Task: estimate the PBE+U result for h-yttrium manganate in P6_3cm, No. 185.
Answer: spin contribution to the Mn magnetic moment 3.39 Bohr magnetons
Experiment gives it an ordered moment of 3.24 μB (hexagonal, for Mn, 6 K, neutron powder diffraction).